Computed values

At the PET-OMAD-S (machine-learned potential) level, AlTaO4 (Cmmm) (at 3 GPa) shows a volume of 10.2 Å³/atom. In the lab, AlTaO4 (C2/m) at ambient pressure shows a volume of 11.73 Å³/atom (diffraction).
According to PBEsol, LiNO₃ (R3̄c) (uniaxial [112̄0] strain of +1.5%) has an energy difference ΔE with respect to the unstrained lattice of 0.367 meV atom⁻¹ and a uniaxial stress (+ tensile, − compressive) of 1.292 GPa.
At the Stillinger-Weber (force field) level, Hg4ZnTe5 (I-4m2) shows a G$_{VRH}$ of 15.21 GPa, a VRH Young's modulus of 40.95 GPa, an elastic modulus C$_{11}$ of 68.69 GPa, an elastic modulus C$_{12}$ of 29.17 GPa, an elastic modulus C$_{13}$ of 35.94 GPa and an elastic modulus C$_{33}$ of 59.33 GPa.
According to Stillinger-Weber (force field), Zn2SSe (P-4m2) (+3% biaxial strain in the (100) plane) has a volume of 22.1 Å³/atom.
According to rev-vdW-DF2, VReS4 (P-6m2) has an enthalpy of formation of -0.74 eV/atom.
According to PBEsol, rhombohedral NiAl$_{3}$ (R$\bar{3}$m) has a density of electronic states g(E) within roughly 0.2 eV on either side of the Fermi level of 0.313 states/eV per atom and an average Fermi velocity of 6.882 10⁵ m/s.
At the SevenNet-0 (machine-learned potential) level, cubic AuGe$_{2}$ (Fm$\bar{3}$m) shows a bulk modulus of 72 GPa.
According to PBEsol, rhombohedral InGaPSb (R3m) (+1.5% (0001) biaxial strain, out-of-plane dimension fixed) has an energy difference ΔE with respect to the unstrained lattice of 5.029 meV atom⁻¹ and a ⟨σ$_{∥}$⟩ (tension positive) of 2.013 GPa.
According to PBE, wurtzite InAs (+3% (0001) biaxial strain, out-of-plane dimension fixed) (remark: without LO-TO splitting) has a top zone-centre optical mode of 183 cm⁻¹. Experimentally, InAs (P63mc) has a highest zone-centre phonon of 217.2 cm⁻¹ (nanostructure, 78 K, Raman scattering).
According to rev-vdW-DF2, HfN (Fm-3m) (on the lattice of TiN) has a density of electronic states g(E) within roughly 0.2 eV on either side of the Fermi level of 0.248 states/eV per atom and an average Fermi velocity of 12.63 10⁵ m/s.
At the PBEsol level, LiCaN (Pnma) (+1% biaxial strain in the (001) plane) shows a lowest zone-center optical phonon frequency (negative if imaginary) of 132.5 cm⁻¹, a mean clamped-ion dielectric constant of 5.934 and a direction-averaged n(0) of 2.436.
According to PBEsol, orthorhombic SrCuOS (Pmmm) (cell parameters taken from CaCuOS) (remark: doubtful) has a density of electronic states g(E) within roughly 0.2 eV on either side of the Fermi level of 0.290 states/eV per atom.
According to PBEsol, orthorhombic Fe$_{2}$Pt$_{3}$AuNi$_{2}$ (Pmm2) has an enthalpy of formation of -0.08 eV/atom.
According to PBEsol, cubic CuAlCr$_{4}$S$_{8}$ (F$\bar{4}$3m) (+2% (111) biaxial strain, out-of-plane dimension fixed) (remark: doubtful) has a density of electronic states g(E) within roughly 0.4 eV on either side of the Fermi level of 0.106 states/eV per atom and a spin polarization near the Fermi level of 34.13 %.
At the PBE level, orthorhombic MnGe$_{3}$S$_{2}$Se$_{2}$ (Imm2) (under biaxial strain of +3% in the (001) plane) shows a maximum spin magnetic moment on a single atom of 4.340 Bohr magnetons, an energy difference ΔE with respect to the unstrained lattice of 16.02 meV atom⁻¹ and a ⟨σ$_{∥}$⟩ (tension positive) of 3.911 GPa.
At the PBE level, tetragonal GeZn$_{2}$PSb (P4mm) shows a density of electronic states g(E) within roughly 0.2 eV on either side of the Fermi level of 0.328 states/eV per atom.
According to PBE, FeB-type YNi (Pnma) (+2.25% shear strain between [010] and [001]) has an average nearest-neighbor distance of 2.690 Å, a shortest Y–neighbor distance in the first coordination shell of 2.878 Å and a maximum first-shell Y–neighbour separation r$_{max}$ of 2.983 Å.
According to PBE0@PBE, wurtzite GaN (P63mc) (-2% uniaxial strain along [1-100]) has a calculated bandgap energy of 3.83 eV. When unstrained GaN (2H, P63mc) is measured, the band gap is 3.44 eV (direct).
At the MACE-MPA-0 (machine-learned potential) level, Pt2NiCu9 (P4/mmm) shows a volume of 12.6 Å³/atom.
At the r²SCAN level, rhombohedral Ru$_{4}$GeSn$_{3}$ (R3) (remark: doubtful: it includes the strain energy of another functional's geometry) shows an enthalpy of formation of -0.08 eV/atom.
According to TASK, Cd2HgS2Se (Imm2) has an effective mass of electrons of 0.15 m0.
According to r²SCAN, trigonal TiMo$_{3}$CN$_{3}$ (P3m1) (under biaxial strain of -1.6% in the (0001) plane) has a lattice parameter along the a axis of 2.830 Å, a unit cell dimension c of 11.30 Å, a ρ of 8.261 g/cm3, an average nearest-neighbor distance of 2.144 Å, a shortest Mo–neighbor distance in the first coordination shell of 2.124 Å and a maximum first-shell Mo–neighbour separation r$_{max}$ of 2.239 Å.
At the PET-OMat-S (machine-learned potential) level, monoclinic Ga$_{3}$InAlN$_{5}$ (Cm) shows a volume of 10.2 Å³/atom.
At the PBEsol level, orthorhombic AgCu$_{2}$Sn (Pmm2) (-2.25% uniaxial deformation along [001]) shows a maximum first-shell Ag–neighbour separation r$_{max}$ of 2.946 Å and an avg. transverse strain ε$_{T}$ of 0.841 %.
At the PBE level, tetragonal SrAg$_{2}$Si$_{2}$ (I4/mmm) (under 1 GPa pressure) shows a volume change of -1.343 %.
At the GFN1-xTB (tight binding) level, beta-Si$_{3}$N$_{4}$ (under biaxial strain of +1% in the (0001) plane) shows a harmonic mean of the directional hole effective masses of 1.759 m0, an energy difference ΔE with respect to the unstrained lattice of 2.897 meV atom⁻¹ and a ⟨σ$_{∥}$⟩ (tension positive) of 4.040 GPa.
At the PBE level, hexagonal Hf$_{3}$Sn$_{3}$N$_{8}$ (P$\bar{6}$) (cell parameters taken from Ge$_{3}$Sn$_{3}$N$_{8}$) shows a lowest zone-center optical phonon frequency (negative if imaginary) of -223.8 cm⁻¹.
At the rigid-ion Morse (force field) level, tetragonal GeSiO$_{4}$ (I4$_{1}$md) (under biaxial strain of -1% in the (001) plane) shows an energy difference ΔE with respect to the unstrained lattice of 2.598 meV atom⁻¹ and a ⟨σ$_{∥}$⟩ (tension positive) of -4.770 GPa.
According to GW (G0W0@PBE), cubic CsO$_{4}$Cl (F$\bar{4}$3m) (+1% uniaxial deformation along [110]) has a calculated direct gap E$_{g}$,dir of 8.524 eV.
According to PBE, trigonal NaBiSeTe (P3m1) has a calculated direct gap E$_{g}$,dir of 0.835 eV.
According to PBEsol, orthorhombic Li$_{2}$HOCl (Pnma) (under biaxial strain of +1.2% in the (001) plane) has a lattice parameter along the a axis of 9.764 Å, a unit cell dimension b of 5.475 Å, a unit cell dimension c of 5.468 Å, a ρ of 1.508 g/cm3, an average nearest-neighbor distance of 1.616 Å and a shortest Li–neighbor distance in the first coordination shell of 1.927 Å.
At the HSE06 level, rock-salt SrTe (Fm-3m) (+2.4% uniaxial strain along [001], other dimensions held) shows a calculated bandgap energy of 2.67 eV. As measured, unstrained SrTe (Fm-3m) has a smallest direct gap of 3.6 eV (optical spectroscopy).